formula, symmetry, theory, cell volume per atom [Å³ per atom], observed
HgS, C2, DFT (LDA), 22.0, HgS (F-43m): volume 25.05 Å³/atom (diffraction)
cubic WRu2Cu, No. 225, DFT-PBEsol, 13.6, -